Computed values

Q: What does PBE0 give for RbZnTiOF5 [Imma] (remark: without LO-TO splitting)?
A: The highest phonon wavenumber at q = 0 (without LO–TO splitting) is 897 cm⁻¹.

In experiments on SiO2 (rutile (stishovite), P42/mnm), the highest zone-centre phonon is 967 cm⁻¹ (Raman scattering).
Q: What does r2SCAN give for SiO2 [Ama2] (remark: without LO-TO splitting)?
A: The highest phonon wavenumber at q = 0 (without LO–TO splitting) is 1234 cm⁻¹.